First-principles data

rutile GeO2 [P42/mnm] was studied in r2SCAN, where its lattice parameter a equals 4.411 Å and its lattice constant c equals 2.870 Å. Experimentally, it has a = 4.395, c = 2.859 Å (rutile).
Within revPBE, AlB2-type B2U is found to have a U spin moment of 0.00 Bohr magnetons.
Within PBE0, Sc2Co [I4/mcm] is found to have a magnetization M of 0.00 μB/atom.
Bi4Ge3O12 [I-43d, #220] was studied in PBE, where its high-frequency dielectric constant ε∞ equals 4.53. In experiments on it, the electronic permittivity is 4.33 (at room temperature, by infrared reflectivity, on a single crystal).
Within B3LYP, CuRbS3Zr [Cmcm, #63] is found to have a volume per atom of 24.1 Å³/atom.
Within optB86b-vdW, ferroelectric LiO3Ta is found to have a lattice parameter a of 5.151 Å and a lattice constant c of 13.837 Å. Experimentally, it has a = 5.154, c = 13.784 Å (298 K, melt Ta/Li ratio 1.000).
Within G₀W₀@r²SCAN with spin-orbit coupling, ZnCr2O4 [Fd-3m] (on the r2SCAN+U structure) is found to have a computed band gap of 3.94 eV.
Within HSEsol, Mo [Im-3m] is found to have a magnetization M of 0.00 μB/atom.
chalcopyrite AgAlTe2 was studied in MS2, where its computed smallest valence-to-conduction band separation at the same k-point equals 1.63 eV. In experiments on it, the band gap is 2.27 eV (300 K, room-temperature measurement quoted from Tell et al.).
Within r2SCAN, LiAlSi2O6 [C2/c] is found to have a lattice parameter a of 9.495 Å, a lattice constant b of 8.387 Å, a lattice constant c of 5.221 Å and a β of 110.42 degrees. When it is measured, a = 9.466, b = 8.394, c = 5.22 Å (295 K, synchrotron powder XRD, on the paper's own axes).
rock salt NTi was studied in vdW-DF3-opt2, where its orientation-averaged shear modulus G equals 198 GPa, its isotropic modulus of elasticity E equals 484 GPa, its isotropic Poisson's ratio equals 0.225, its C11 equals 630 GPa, its C12 equals 125 GPa and its C13 equals 125 GPa. When it is measured, the shear modulus is 176.2 GPa, the Young's modulus is 440 GPa, the Poisson's ratio is 0.23 (298 K), the C11 is 631 GPa (cubic) and the C12 is 165 GPa (cubic).
Within BEEF-vdW, α-Hg3K2S8Sn2 is found to have a volume per atom of 30.2 Å³/atom. In the lab, it shows a volume of 27.20 Å³/atom (293 K, diffraction).
CsSe3YZn [Cmcm, #63] was studied in LAK, where its volume per atom equals 31.4 Å³/atom. In experiments on it, the volume is 29.82 Å³/atom (153 K, diffraction).
Ce3Ga3Ge2O10S3 [P-62c, #190] was studied in PBEsol, where its magnetization M equals 0.14 μB/atom.
Within evGW0, antifluorite K2Se [Fm-3m, #225] (geometry: r2SCAN-rVV10) is found to have a computed smallest valence-to-conduction band separation at the same k-point of 4.46 eV.
zinc-blende BP [F-43m] was studied in PBEsol, where its E_f equals -0.44 eV atom⁻¹. Measurements on BP (F-43m) find a formation enthalpy of -115 kJ/mol (give or take 0.024, from β-rhombohedral boron and white phosphorus, at 298 K, by fluorine combustion calorimetry).